First-principles data

- monoclinic LaPO₄, r²SCAN-relaxed geometry: r²SCAN with independent particles and HSE06's gap ε∞ 3.03
- NiTa₂O₆ (P4₂/mnm): BLYP ε∞ 6.48
- BaY₂ZnO₅ (Pnma): GGA-PBE ε∞ 4.54
- BaTi₄O₉ (Pmmn): PBE0 ε∞ 4.70
- CuB₂O₄ (I4̄2d), r2SCAN+U relaxed structure: HSE (remark: on the structure from r²SCAN+U) ε∞ 3.15
- rock-salt PbTe (Fm3̄m): HSE ε∞ 21.7 [experimental value: electronic permittivity 32.6 (rock-salt)]
- orthoferrite TmFeO₃, structure relaxed with r2SCAN+D3: HSE (remark: on the structure from r²SCAN+D3) ε∞ 4.94
- α-ZnMoO₄, geometry optimized at the r²SCAN-D4 level: r²SCAN ε∞ 3.57
- orthoferrite TbFeO₃: PBE+D3 ε∞ 12.1 [experimental value: electronic permittivity 4.81 (orthorhombic perovskite, single crystal, along c, 300 K, infrared reflectivity fit)]
- zincochromite (ZnCr₂O₄), structure relaxed with r2SCAN+D3: HSE (remark: on the structure from r²SCAN+D3) ε∞ 4.36
- aragonite CaCO3 (Pnma): HSEsol ε∞ 2.71 [experimental value: CaCO3 (calcite, R-3c): electronic permittivity 2.683 (in the basal plane, extrapolated from visible refractive index, refractive index dispersion)]
- zabuyelite (Li2CO3) (C2/c): PBE+D3 ε∞ 2.42
- Ba₂TbNbO₆ (I4/m), geometry optimized at the r²SCAN-D4 level: r²SCAN ε∞ 4.47
- spinel ZnGa2O4 (Fd-3m): r²SCANh ε∞ 3.67 [experimental value: electronic permittivity 3.78 (single crystal, infrared ellipsometry)]
- 1:2 ordered perovskite Ba₃MgTa₂O₉: HSE ε∞ 4.06
- scheelite-type BaMoO4 (I41/a), on the r2SCAN+rVV10 structure: r²SCAN ε∞ 3.43